- Al5PdZr (P4/mmm), Ni_Al defect (11-fold site), 1 out of 20: vdW-DF-cx (remark: doubtful: it includes the strain energy of another functional's geometry) substitutional energy -0.5 eV
- In2ZnSr2 (C2/m), Mg_Zn defect, 1 out of 6: r2SCAN+D3(BJ) substitutional energy 0.2 eV
- Cs2AgAuTe2 (P-6m2), (11-20) surface, 7.1 Å film: LDA valence band maximum below the vacuum level 4.0 eV
- Mo3Nb2Ta (P4/mmm): r²SCAN ΔHf -0.2 eV/atom
- PdRu4Si5(110) surface (P4/mmm), film thickness 4.1 Å: PET-OMat-S (machine-learned potential) specific surface energy 1.4 J m⁻²
- ZnMg5O6 (R3), Ag_Mg defect (site 3 of 3), 1 out of 20: GGA-PBEsol theoretical width of the largest electronic gap close to EF 1.619 eV, theoretical HOMO-LUMO energy gap ΔEHL 0.335 eV
- Mn6B2Si (Immm), neutral Si vacancy (12-fold site), 36-atom cell: GGA-PBEsol (remark: doubtful) electronic DOS in a window of about ±0.4 eV centered on the Fermi energy 0.961 states/eV per atom, spin polarisation in the vicinity of the Fermi level -2.56 %, net μ_spin per cell 0.428 μ_B, highest spin moment of any atom 1.219 μ_B
- Au6Pd3Mn2(100) surface (C2/m), film thickness 8.6 Å: optB86b-vdW magnetic moment 0.8 Bohr magnetons per atom
- CdZnS2 (Pmc21), (010) surface, 20.6 Å film: HSE EA 3.8 eV
- AlB2-type TiB2 (P6/mmm), Se substituting for B, 1 in 16: LDA (VWN) electronic DOS in a window of about ±0.4 eV centered on the Fermi energy 0.297 states/eV per atom
- ordered PbSnSe1.5Te0.5 (Amm2): HSE theoretical band gap Eg 0.5 eV
- Ga4Ni8V3Zr (Pm-3m): PET-OMat-S (machine-learned potential) shear modulus (VRH average) 44.36 GPa, polycrystalline Young's modulus (Hill) 122.7 GPa, highest phonon frequency at q = 0 for the cell used in the calculation 271.7 cm^-1, ΔH_mix relative to VNi2Ga (Fm-3m) and ZrNi2Ga (Fm-3m) -0.403 meV atom⁻¹, VRH Poisson's ratio 0.383
- NdN (Fm-3m): LDA+U magnetic moment 1.5 Bohr magnetons per atom [observed: saturation moment per atom 1.55 μB (NaCl type, 0 K)]
- 2H-MoS2 (P63/mmc), Zn substituting for Mo, 1 in 18: r2SCAN+D3(BJ) net μ_spin per cell 2 μ_B, highest spin moment of any atom 0.222 μ_B
- Cd2HgSeTe2 (Cmc21), P substituting for Se, 1 in 6: HSE (remark: doubtful: it includes the strain energy of another functional's geometry) substitutional energy 2.1 eV
- Cu3Pt(0001) surface (P63/mmc), film thickness 8.4 Å: MACE-MPA-0 (machine-learned potential) specific surface energy 1.3 J m⁻²
- ordered In0.4Ga0.6As0.8Sb0.2 (I-4m2), Sb_Ga⁰ defect (site 2 of 2), 30-site supercell, all Δμ = 0 relative to the elemental phases: r2SCAN+SOC (remark: doubtful: it includes the strain energy of another functional's geometry) defect formation enthalpy ΔHf 2.4 eV
- Y2CoNiO6 (R-3), neutral Co-on-Y antisite, 40-atom cell: r²SCAN theoretical width of the largest electronic gap close to EF 0.327 eV, theoretical HOMO-LUMO energy gap ΔEHL 0.000 eV
- Co2La (P6/mmm): r²SCAN magnetic moment 0.8 Bohr magnetons per atom
- thulium(001) surface (Fm-3m), film thickness 7.5 Å: GGA-PBEsol electronic DOS in a window of about ±0.2 eV centered on the Fermi energy 9.637 states/eV per atom, spin polarisation in the vicinity of the Fermi level -93.51 %, highest spin moment of any atom 1.118 μ_B
- MgCd3STe3 (R3m), (11-20) surface, 6.7 Å film: HISS (remark: doubtful: it includes the strain energy of another functional's geometry) specific surface energy 0.3 J m⁻²
- Mn3MoTi2 (P4/mmm): GGA-PBEsol (remark: without LO-TO splitting) highest optical phonon frequency at Γ 327 cm^-1
- ZnRu2V (P4/mmm): HSE ΔHf -0.4 eV/atom
- TlTi2C MAX phase, N_C defect, 1 out of 8: HSE electronic DOS in a window of about ±0.4 eV centered on the Fermi energy 0.243 states/eV per atom
- AlIn6P7 (R3m): B3LYP theoretical width of the largest electronic gap close to EF 1.917 eV, theoretical HOMO-LUMO energy gap ΔEHL 1.917 eV
- Cu2Nb3(110) surface (I4/mmm), film thickness 4.6 Å: r²SCAN electron work function 4.5 eV
- Pt3Au (Pmmm), (110) surface, 9.1 Å film: GGA-PBEsol specific surface energy 1.6 J m⁻²
- Al6CuNi3 (P3m1), Au_Cu defect, 1 out of 4: GGA-PBEsol substitutional energy -0.2 eV
- hafnium nitride(10-10) surface (P63/mmc), film thickness 8.1 Å: rev-vdW-DF2 (remark: doubtful: it includes the strain energy of another functional's geometry) specific surface energy 2.5 J m⁻²
- MgTaGe (P4/nmm): r²SCAN lattice parameter along the a axis 3.986 Å, unit-cell parameter c 7.008 Å, ρ 8.286 g cm⁻³, ⟨dNN⟩ 2.734 Å, minimum atomic pair distance r_min 2.730 Å
- TiNi (Immm): GGA-PBEsol volume per atom 13 Å³ per atom [observed: TiNi (P21/m): volume 13.69 Å³/atom (diffraction)]
- Ca6S5 (C2/m): PET-MAD-S 1.6+D3(BJ) (machine-learned potential) volume per atom 24 Å³ per atom